Computed values

LiBe2BO3F2 in #155 was studied in AM05, where its average electron effective mass equals 0.66 m_e.
Within GGA-PBE, the Co-Cu-Al compound CoCu2Al3 in #42 (remark: doubtful: it includes the strain energy of another functional's geometry) is found to have a formation energy from the elements of -0.1 eV/atom.
Within GGA-PBEsol, the Al-W-Mo compound AlW2Mo3 in #6 is found to have an atomic volume of 15 A^3/atom.
ordered Ge0.4Si0.6 in #8 (at 1 GPa) was studied in GFN1-xTB (tight binding), where its hole effective mass (harmonic mean over directions) equals 0.213 m_e.
MnRh in Pm-3m was studied in GGA-PBE, where its crystallographic density D_x equals 9.399 g/cm^3, its ⟨d_NN⟩ equals 2.626 angstrom, its cell parameter a equals 3.032 angstrom and its ⟨d_NN⟩ (Mn site, 8-fold coordination) equals 2.626 angstrom. In the lab, MnRh (Pm-3m) shows a = 3.051 Å (CsCl type (B2), X-ray diffraction).
Within GGA-PBEsol, strontium titanium oxide in #221 (on the lattice of SrMnO3) is found to have a Hill shear modulus of 146.7 GPa, a Hill Young's modulus E_H of 371.0 GPa, a single-crystal elastic constant C11 of 495.8 GPa, a single-crystal elastic constant C12 of 145.5 GPa and a single-crystal elastic constant C44 of 130.3 GPa. Measurements on unstrained SrTiO3 (Pm-3m) find a shear modulus of 116.8 GPa, a Young's modulus of 285 GPa and a C11 of 315.6 GPa (single crystal, 300 K). Measurements on unstrained SrTiO3 (cubic, Pm-3m) find a C12 of 103 GPa (single crystal, 298 K, adiabatic) and a C44 of 123.6 GPa (single crystal).
Within GGA-PBE, PbTaAsO6 in #149 is found to have an atomic volume of 14 A^3/atom.
ordered Si2.5Ge0.5N4 in #9 was studied in PET-OMAD-S (machine-learned potential), where its atomic volume equals 11 A^3/atom.
Within PBEsol+D3(BJ), CdSiN2 in R3m (on the lattice of ZnSiN2) is found to have a calculated minimum direct band gap of 0.267 eV.
Within LAK, the Ru-Fe compound RuFe in #166 (remark: not the ground state) is found to have a density of states N(E) averaged over approximately E_F ± 0.2 eV of 1.079 states/eV per atom, a ⟨v_F⟩ of 3.262 10⁵ m/s, a spin polarization ratio near the Fermi energy of -0.06 % and a largest local spin magnetic moment μ_spin of 3.130 Bohr magnetons.
manganese diiodide in #12 (+0.8% uniaxial strain along [010]) was studied in rev-vdW-DF2, where its hole effective mass (harmonic mean over directions) equals 0.667 m_e, its largest local spin magnetic moment μ_spin equals 4.298 Bohr magnetons, its strain energy E_s equals 0.270 meV atom⁻¹ and its stress along the uniaxial loading direction (positive for tension) equals 0.341 GPa. Measurements on unstrained MnI2 (CdI2 type, P-3m1) find an ordered moment of 4.6 μB (for Mn, helimagnetic phase).
A sheet of GeSc2Te4 was studied in GGA-PBEsol, where its CBM depth below vacuum equals 4.6 eV.
Within GGA-PBE, a sheet of gallium(II) sulfide (-0.5% uniaxial strain in its plane, at right angles to a shortest lattice vector) is found to have a ⟨d_NN⟩ of 2.367 angstrom, a thickness between the outermost atoms of 4.678 angstrom, a shortest Ga–neighbor distance in the first coordination shell of 2.367 angstrom, a longest Ga–X distance (X = first-shell neighbor) of 2.479 angstrom and an in-plane strain perpendicular to the loading direction of 0.114 %.
Within WC, the barium titanium tin oxide Ba4TiSnO8 in #12 (remark: doubtful) is found to have a hole effective mass (harmonic mean over directions) of 1.671 m_e.
Within GGA-PBEsol, ordered Ba0.5Sr0.5RuO3 in #123 (remark: doubtful) is found to have a density of states N(E) averaged over approximately E_F ± 0.2 eV of 0.519 states/eV per atom and a largest local spin magnetic moment μ_spin of 1.160 Bohr magnetons.
ZnPbO2 in P4mm (+2% uniaxial strain along [100], other dimensions held) was studied in rev-vdW-DF2, where its ⟨d_NN⟩ equals 2.129 angstrom, its shortest O–neighbor distance in the first coordination shell equals 2.034 angstrom and its longest O–X distance (X = first-shell neighbor) equals 2.065 angstrom.
MnP-type nickel monosilicide (+1% biaxial strain in the (001) plane) was studied in MACE-MPA-0 (machine-learned potential), where its atomic volume equals 12 A^3/atom. Experiment gives unstrained NiSi (Pnma) a volume of 12.09 Å³/atom (diffraction).
the calcium tin fluoride CaSnF6 in #148 was studied in GGA-PBE, where its average electron effective mass equals 0.79 m_e.
the aluminum gallium nitride AlGa2N3 in #44 was studied in GGA-PBEsol, where its Hill shear modulus equals 109.5 GPa, its Hill Young's modulus E_H equals 276.2 GPa, its Voigt-Reuss-Hill Poisson ratio ν_VRH equals 0.261, its Vickers hardness H_V from an empirical formula equals 16.54 GPa and its polycrystalline P-wave velocity equals 8.062 km s⁻¹.
Si2GeSn in R3m (+3% shear strain between [11-20] and [0001]) was studied in PW91, where its density of states N(E) averaged over approximately E_F ± 0.2 eV equals 0.051 states/eV per atom, its strain energy E_s equals 2.700 meV atom⁻¹ and its stress in shear equals 1.136 GPa.
Within GGA-PBEsol, ScGa2AlO6 in R-3 (R-3 order with 100% unlike pairs) is found to have an average electron effective mass of 0.34 m_e.
the calcium zinc oxide CaZnO2 in #65 was studied in DFT-LDA, where its atomic volume equals 15 A^3/atom.
Within MACE-MPA-0 (machine-learned potential), the Pt-Cu-Al compound Pt2CuAl in #123 (+3% uniaxial strain along [110]) is found to have an atomic volume of 14 A^3/atom.
Al5BP6 in #8 (on the lattice of Ga5BP6) was studied in HSE06@PBE, where its calculated energy gap equals 1.9 eV.
Within BLYP, cubic perovskite lead metastannate (remark: doubtful) is found to have a hole effective mass (harmonic mean over directions) of 1.587 m_e.
Within PET-OMAD-S (machine-learned potential), the scandium ruthenium phosphide ScRuP in #189 (-1% biaxial strain in the (0001) plane) is found to have a strain energy E_s of 2.681 meV atom⁻¹ and a mean biaxial stress (tension positive) of -3.043 GPa.
PdTe2 in P-3m1 was studied in RPBE, where its atomic volume equals 26 A^3/atom. Experimentally, it has a volume of 23.90 Å³/atom (113 K, diffraction).
Within GGA-PBE, CoRu2Ni in P-6m2 is found to have a crystallographic density D_x of 10.69 g/cm^3, a ⟨d_NN⟩ of 2.545 angstrom, a cell parameter a of 2.643 angstrom, a c-axis length of 8.211 angstrom and a ⟨d_NN⟩ (Co site, 12-fold coordination) of 2.588 angstrom.
Within MS2, InScAsI in #187 is found to have a density of states N(E) averaged over approximately E_F ± 0.2 eV of 0.405 states/eV per atom.
Within GGA-PBEsol, the W-Ta-Ir-Pt compound WTaIrPt in #25 (at 4 GPa) is found to have a density of states N(E) averaged over approximately E_F ± 0.2 eV of 0.644 states/eV per atom and a ⟨v_F⟩ of 4.358 10⁵ m/s.
CsCl-type YAu was studied in GGA-PBE, where its crystallographic density D_x equals 10.15 g/cm^3, its ⟨d_NN⟩ equals 3.120 angstrom, its cell parameter a equals 3.603 angstrom and its ⟨d_NN⟩ (Au site, 8-fold coordination) equals 3.120 angstrom. In the lab, it shows a = 3.559 Å (CsCl type, 298 K).
Within GGA-PBE, the tungsten titanium oxide WTiO4 in #65 is found to have a density of states N(E) averaged over approximately E_F ± 0.2 eV of 0.630 states/eV per atom.